First-principles data

We ran PBE on rhombohedral ordered Si0.5Ge0.5 in R3m (+1.6% isotropic strain within the (0001) plane) and found that its average volume per atom is 22.7 Å³/atom.

We ran PBEsol on monoclinic ordered Sn0.2Si0.8 in Cm (+2.4% isotropic strain within the (001) plane) and found that its average volume per atom is 23.5 Å³/atom.

When Ag2Nb2O3Se3 in R3 is calculated with SevenNet-l3i5 (machine-learned potential), the average volume per atom is 19.0 Å³/atom.

When OsSi in Pm-3m is calculated with LDA, the average volume per atom is 12.4 Å³/atom. Measurements on OsSi (P213) find a volume of 13.22 Å³/atom (diffraction).

When cubic Gd3KF10 in Fm-3m is calculated with PBE+U, the average volume per atom is 15.0 Å³/atom.

We ran PBEsol on InAlPAs in P3m1 and found that its average volume per atom is 24.1 Å³/atom.

When zinc-blende InP in F-43m is calculated with SCAN, the average volume per atom is 25.5 Å³/atom. In the lab, it shows a volume of 25.27 Å³/atom (diffraction).

We ran LDA on tetragonal ordered In0.8Al0.2As0.2Sb0.8 in P4mm and found that its average volume per atom is 26.3 Å³/atom.

We ran PET-OMAD-S (machine-learned potential) on rhombohedral Zr2CN in R-3m (-0.75% isotropic strain within the (0001) plane) and found that its average volume per atom is 12.1 Å³/atom.

We ran r²SCAN on Pt2AgZn in Pmmm (+1% biaxial strain in the (100) plane) and found that its average volume per atom is 15.4 Å³/atom.

We ran PBEsol on orthorhombic HfSi3C2Ge2 in Pmm2 and found that its average volume per atom is 15.8 Å³/atom.

When trigonal MnCdSe2 in P3m1 is calculated with SevenNet-0 (machine-learned potential), the average volume per atom is 27.9 Å³/atom.

When IrAl7 in C2/m (at 3 GPa) is calculated with PET-MAD-S 1.6 (machine-learned potential), the average volume per atom is 14.5 Å³/atom.

We ran PET-OMAD-S (machine-learned potential) on cubic ordered ZnS0.5Se0.5 in F-43m and found that its average volume per atom is 20.8 Å³/atom.

When Hg2Zn2SeSTe2 in P3m1 (+1.5% uniaxial strain along [0001]) is calculated with PBEsol, the average volume per atom is 27.7 Å³/atom.

When trigonal ordered InSe0.75S0.25 in P3m1 is calculated with PET-OMat-S+D3(BJ) (machine-learned potential), the average volume per atom is 28.7 Å³/atom.

When cubic ordered Ba0.5Sr0.5TiO3 in Fm-3m (-1.5% isotropic strain within the (111) plane) is calculated with rigid-ion Morse (force field), the average volume per atom is 12.2 Å³/atom.

We ran PBEsol on monoclinic BaSb2 in P2_1/m (-1.2% uniaxial deformation along [001]) and found that its average volume per atom is 33.9 Å³/atom.

We ran LDA on cubic HgZr3 in Pm-3n and found that its average volume per atom is 20.5 Å³/atom. Experiment gives it a volume of 21.48 Å³/atom (diffraction).

We ran PBE on Mg2Zn2Se3Te in Cm and found that its average volume per atom is 26.8 Å³/atom.

We ran PBEsol on orthorhombic ordered Sn0.25Ge0.25Si0.5O2 in Pmmm (+1% isotropic strain within the (001) plane) and found that its average volume per atom is 9.5 Å³/atom.

When hexagonal VNbTiN3 in P-6m2 (P-6m2 configuration, 14% heteroatomic pairs) is calculated with PBE, the average volume per atom is 9.8 Å³/atom.

We ran PBEsol on wurtzite CdSe in P6_3mc (-2% uniaxial deformation along [0001]) and found that its average volume per atom is 27.8 Å³/atom. In experiments on unstrained CdSe (P63mc), the volume is 28.05 Å³/atom (diffraction).

We ran PET-OMat-S (machine-learned potential) on cubic Ni3O4 in Fd-3m and found that its average volume per atom is 10.3 Å³/atom.

When tetragonal ordered Mg2Sn0.5Ge0.5 in P4/mmm is calculated with SevenNet-l3i5 (machine-learned potential), the average volume per atom is 24.2 Å³/atom.

When orthorhombic ordered NbAs0.5P0.5 in Imm2 is calculated with PBEsol, the average volume per atom is 16.6 Å³/atom.

When orthorhombic CaI2 in Pnnm (-0.8% uniaxial deformation along [010]) is calculated with PET-MAD-S 1.6 (machine-learned potential), the average volume per atom is 41.4 Å³/atom.

When Ba2TiSnO6 in P4/mmm (+2% biaxial strain in the (001) plane) is calculated with AM05, the average volume per atom is 13.7 Å³/atom.

We ran PBEsol on Sr2NbTiO6 in P4/mmm (at 4 GPa) and found that its average volume per atom is 12.2 Å³/atom.

We ran bond-order (force field) on trigonal ordered Cd0.5Zn0.5Te in P3m1 (-0.8% isotropic strain within the (0001) plane) and found that its average volume per atom is 30.4 Å³/atom.

We ran PBEsol on beta-Sn3N4 (+3% isotropic strain within the (0001) plane) and found that its average volume per atom is 17.3 Å³/atom.

When cubic PdPtSi in F-43m (-1.5% uniaxial deformation along [001]) is calculated with PET-MAD-S 1.6 (machine-learned potential), the average volume per atom is 15.2 Å³/atom.